1. Sn<sub>3</sub>S<sub>2</sub>Se<sub>4</sub> (C2/m), C2/m ordered phase, 56% dissimilar pairs: HSE06@PBE calculated minimum direct band gap 1.442 eV
2. ScCu2GaO4 (P-3m1): GW (G0W0@PBE) calculated minimum direct band gap 3.075 eV
3. ZnCdSe<sub>2</sub> (Pmn2<sub>1</sub>): HSE06@PBE calculated minimum direct band gap 1.542 eV [expt.: ZnCdSe2 (alloy, F-43m): band gap 2.1 eV (experimental value quoted from Adachi's 2009 compilation)]
4. germanium selenide, 2D sheet, both in-plane lattice constants changed by -3%: HSE06 (remark: doubtful: the k-points may have missed a band edge, or a crossing of bands) calculated minimum direct band gap 1.036 eV
5. GaBNP (P-6m2): mBJ calculated minimum direct band gap 1.380 eV
6. 4H-zinc sulfide, (10-10) in-plane biaxial strain of +1.6%: HSE06@PBE calculated minimum direct band gap 3.253 eV [expt.: unstrained ZnS (4H, P63mc): band gap 3.85 eV]
7. BaCaTi2O6 (Pm), at 4 GPa: PW91 calculated minimum direct band gap 2.234 eV
8. cotunnite-type barium chloride: GW (G0W0@PBE) calculated minimum direct band gap 7.312 eV
9. potassium tritelluride (Pnma), (001) in-plane biaxial strain of +1.5%: HSE06 (remark: doubtful: the k-points may have missed a band edge, or a crossing of bands) calculated minimum direct band gap 1.601 eV
10. SnBaO<sub>2</sub> (P4mm): r2SCAN+rVV10 calculated minimum direct band gap 1.545 eV
11. Ta<sub>2</sub>Se<sub>5</sub> (Pmmn): HSE06@PBE calculated minimum direct band gap 1.781 eV
12. tin disulfide (I-42d): optB88-vdW calculated minimum direct band gap 1.520 eV [expt.: SnS2 (P-3m1): smallest direct gap 2.88 eV (optical measurement)]
13. Sn<sub>2</sub>S<sub>3</sub>Se (P3m1), (0001) in-plane biaxial strain of +0.75%: HSE06@PBE calculated minimum direct band gap 1.653 eV
14. Mg<sub>2</sub>GeSiN<sub>4</sub> (Pc), ε_[100] = +1.6%, uniaxial: GGA-PBEsol calculated minimum direct band gap 3.511 eV
15. MoWTe<sub>4</sub>, 2D sheet, both in-plane lattice constants changed by -1.6%: WC calculated minimum direct band gap 1.179 eV
16. Zn<sub>3</sub>MgS<sub>4</sub> (P3m1), (0001) in-plane biaxial strain of +0.75%: HSE06 calculated minimum direct band gap 3.557 eV [expt.: Zn0.75Mg0.25S (alloy, P63mc): band gap 3.95 eV (film, 300 K, optical transmission)]